DFT results

K₃NaZrO₄ in P4̄3m, #215 by hybrid DFT (HSE06) => volume per atom 19.1 Å³/atom
LiLuO₂ in Pnma, #62 by DFT (r2SCAN) => magnetization M 0.00 μB per atom
ferric titanate in C2/c, #15 by r2SCAN+U => formation enthalpy -2.27 eV atom⁻¹; vs measured: Fe2TiO5 (pseudobrookite, Cmcm): formation enthalpy = -1753.5 kJ/mol (298 K)
BiNiReO₆ in P2₁, #4 by r2SCAN+U => volume per atom 14.9 Å³/atom
Rb2Al2H3 in C2/m by DFT (r2SCAN) => density ρ 2.13 g/cm^3, E_coh 2.40 eV atom⁻¹
Co₃SCl₄ in I2₁2₁2₁, #24 by r2SCAN+U => volume per atom 28.6 Å³/atom
Dy₃Te₂S₃ in C2/m, #12 by DFT (r2SCAN) => volume per atom 28.5 Å³/atom
potassium pentafluoroaluminate in P4/mmm, #123 by hybrid DFT (HSE06) => calculated smallest valence-to-conduction band separation at the same k-point 8.82 eV
copper(II) fluoride in Pna2₁, #33 by DFT (r2SCAN) => largest altermagnetic band splitting 0.15 eV, avg. altermagnetic splitting ΔE_avg 0.019 eV, energy of the lowest non-altermagnetic order relative to the lowest altermagnetic order 3.9 meV per magnetic atom
CaBeSiO4 in I-4 by hybrid DFT (HSE06) => magnetization M 0.00 μB per atom
Cs₃Ag₂AuBi₂ in C2/m, #12 by r2SCAN+rVV10 => volume per atom 37.0 Å³/atom
Th₃Pt₃Bi₄ in I4̄3d, #220 by r2SCAN+rVV10 => formation enthalpy -1.04 eV atom⁻¹
ErPdAl₂ in Cmcm, #63 by DFT-PBE => density ρ 7.22 g/cm^3, formation energy ΔE_cp relative to the most competing phases -22 meV per atom, total density of states (TDOS) at E_F 0.48 per eV per atom
MnSiB in Fdd2, #43 by DFT (r2SCAN) => density ρ 5.73 g/cm^3, E_coh 4.77 eV atom⁻¹
uranium trioxide in P2/m, #10 by r2SCAN+rVV10 => formation enthalpy -3.16 eV atom⁻¹; vs measured: UO3 (δ, ReO3 structure, Pm-3m): formation enthalpy = -1213.5 kJ/mol, or -3.1443 eV/atom (298 K)
Ca₂ScOsO₆ in P2₁/c, #14 by DFT (r2SCAN) => weak magnetisation μ0M 7.2 mT
lanthanum oxyiodide in P4/nmm, #129 by HSE06+D3 => calculated smallest valence-to-conduction band separation at the same k-point 4.41 eV, density ρ 6.33 g/cm^3, formation energy ΔE_cp relative to the most competing phases -182 meV per atom; vs measured: optical gap = 4.82 eV (powder, diffuse reflectance edge)
FeVO₃ in R3̄, #148 by r2SCANh => magnetization M 0.60 μB per atom; vs measured: FeVO3 (phase not stated): saturation moment per atom = 0.03 μB (4.2 K, at 11 kG, weak net moment, vibrating coil magnetometer)
manganese chromate in I4̄, #82 by r2SCAN+U => maximum atomic magnetic moment μ_max 3.92 Bohr magnetons, magnetization 0.00 T, min(E_non-FM) − E_FM -11.2 meV per magnetic atom; vs measured: Mn0.5Cr0.5O2 (alloy, orthorhombically distorted rutile, CaCl2 type, Pnnm): saturation moment per atom = 0.107 μB
Li₅AlS₄ in P2₁/m, #11 by DFT (r2SCAN) => density ρ 1.89 g/cm^3, formation energy ΔE_cp relative to the most competing phases 9 meV per atom, E_coh 3.82 eV atom⁻¹
Li₂BaSi in R3̄m, #166 by r2SCANh => density ρ 3.05 g/cm^3, formation energy ΔE_cp relative to the most competing phases 29 meV per atom; vs measured: Li2BaSi (Pmmn): density = 2.99 g/cm³ (X-ray density)
BaZrF6 in Fm-3m by DFT (r2SCAN) => volume per atom 24.6 Å³/atom; vs measured: BaZrF6 (Cmme): volume = 15.02 Å³/atom (293 K, diffraction)
lead scandium antimonate in R3, #146 by r2SCAN+rVV10 => formation enthalpy -2.12 eV atom⁻¹
ThAl₃ in P6₃/mmc, #194 by DFT (r2SCAN) => incompressibility 90 GPa
NaCu₃S₂ in C2/m, #12 by DFT (r2SCAN) => high-frequency dielectric constant ε_∞ (r2SCAN) 8.05
RaCa₂Bi₂ in Pnma, #62 by r2SCAN+rVV10 => magnetization M 0.00 μB per atom
Cs₂Sn₂Se₂S₃ in C2/c, #15 by r2SCAN+rVV10 => formation enthalpy -0.92 eV atom⁻¹
Fe3F8·2H2O in C2/m by r2SCAN+U => density ρ 3.19 g/cm^3, formation energy ΔE_cp relative to the most competing phases -3 meV per atom
Cu3Hg(OH)6Cl2 in R-3m by r2SCAN+rVV10 => volume per atom 11.2 Å³/atom
Ba₂CuO₃ in Immm, #71 by r2SCAN+rVV10 => magnetization M 0.00 μB per atom
SrPtSi3 in I4mm by DFT (r2SCAN) => density ρ 6.59 g/cm^3, formation energy ΔE_cp relative to the most competing phases -22 meV per atom, E_coh 4.99 eV atom⁻¹, total density of states (TDOS) at E_F 0.30 per eV per atom
Cs₃V₂O₃(O₂)F₅ in P1̄, #2, start: HSE06 by GW (G₀W₀@HSE06) => calculated band gap 5.92 eV